Simulation summary

Q: What does r²SCAN+rVV10 give for Li₃SbSe₃ (space group Pna2₁)?
A: The bulk modulus is 26 GPa.

Q: What does r²SCAN+rVV10 give for NdO (space group Fm-3m)?
A: The ΔHf is -3.0 eV atom⁻¹.
In experiments on NdO (Fm-3m), the formation enthalpy is -574.3 kJ/mol, or -2.976 eV/atom (rocksalt, powder, high temperature oxide melt solution calorimetry).